r2SCAN predicts that HgS in C2/c has a computed energy band gap of 1.94 eV. Experimentally, HgS (P3221) has a band gap of 2.0 eV.